Within GFN1-xTB (tight binding), trigonal SnGe4Si in P3m1, no. 156 (-1.5% (11-20) biaxial strain) is found to have a frequency of the lowest Γ-point optical mode (negative values denote imaginary frequencies) of 31.96 1/cm.

CdZn3S4 in P3m1 was studied in DFT (LDA), where its formation energy from the elements equals -0.83 eV atom⁻¹.

H2ZrTeO6 in R-3 was studied in DFT-r2SCAN, where its formation energy from the elements equals -1.65 eV atom⁻¹.

Within DFT-PBE, cubic Mn15Cr8B6 in Fm-3m, no. 225 is found to have a V/N of 10.1 A^3/atom.

When unstrained MoN (P63mc) is measured, the volume is 10.01 Å³/atom (diffraction). NiAs-type MoN in P63/mmc, no. 194 (-4.5% uniaxial strain parallel to [1-100]) was studied in DFT-PBE, where its V/N equals 9.8 A^3/atom.

L12 Co3Ta was studied in PET-OMat-S (machine-learned potential), where its Voigt–Reuss–Hill shear modulus equals 119.8 GPa, its polycrystalline Young's modulus (Hill) equals 305.3 GPa, its elastic stiffness coefficient c11 equals 324.0 GPa, its elastic stiffness coefficient c12 equals 176.2 GPa, its elastic stiffness coefficient c44 equals 165.6 GPa and its ν_H equals 0.274.

Within DFT-PBEsol, monoclinic ordered LiCl0.75Br0.25 in C2/m, no. 12 is found to have a V/N of 17.1 A^3/atom.

Within DFT-r2SCAN, orthorhombic PdRuGe2 in Pmc21, no. 26 is found to have a V/N of 15.3 A^3/atom.

Within DFT-r2SCAN, monoclinic AlGaAsSb in Cm, no. 8 is found to have an orientationally averaged effective hole mass (harmonic average) of 0.213 m_0.

trigonal Cd2HgS2Se in P3m1, no. 156 was studied in DFT-PBEsol (remark: doubtful), where its elastic stiffness coefficient c44 equals 13.49 GPa, its ν_H equals 0.380, its polycrystalline P-wave velocity equals 3.586 km/s, its isotropic aggregate V_S equals 1.579 km/s and its Debye temperature from elastic constants equals 179.0 K.

Experiment gives SnSe2 (CdI2 type, P-3m1) a smallest direct gap of 1.62 eV (single crystal, 300 K, forbidden direct transitions, optical absorption edge). tetragonal SnSe2 in I-42d, no. 122 was studied in DFT-PBEsol, where its theoretical lowest direct bandgap equals 0.970 eV.

Within PET-MAD-S 1.6+D3(BJ) (machine-learned potential), stannite SnCdCu2Se4 in I-42m, no. 121 (+3% strain along [110], no Poisson relaxation) is found to have a total energy per atom referenced to zero strain of 6.324 meV per atom and a σ_uniaxial (tensile > 0) of 2.720 GPa.

monoclinic Mo3WS4Se4 in Cm, no. 8 (+3% uniaxial strain parallel to [001]) was studied in MACE-MPA-0+D3(BJ) (machine-learned potential), where its total energy per atom referenced to zero strain equals 7.184 meV per atom and its σ_uniaxial (tensile > 0) equals 3.889 GPa.

In experiments on HfO2 (phase not stated) at ambient pressure, the smallest direct gap is 5.9 eV. hexagonal HfO2 in P6422, no. 181 (pressure: 2 GPa) was studied in HSE06@PBE, where its theoretical lowest direct bandgap equals 6.330 eV.

monoclinic Mg3GeO4 in Cm, no. 8 was studied in HSE06@PBE, where its theoretical E_g equals 2.99 eV.

trigonal HfSeS in P-3m1, no. 164 (+3% (0001) biaxial strain) was studied in LDA (VWN), where its orientationally averaged effective hole mass (harmonic average) equals 0.263 m_0.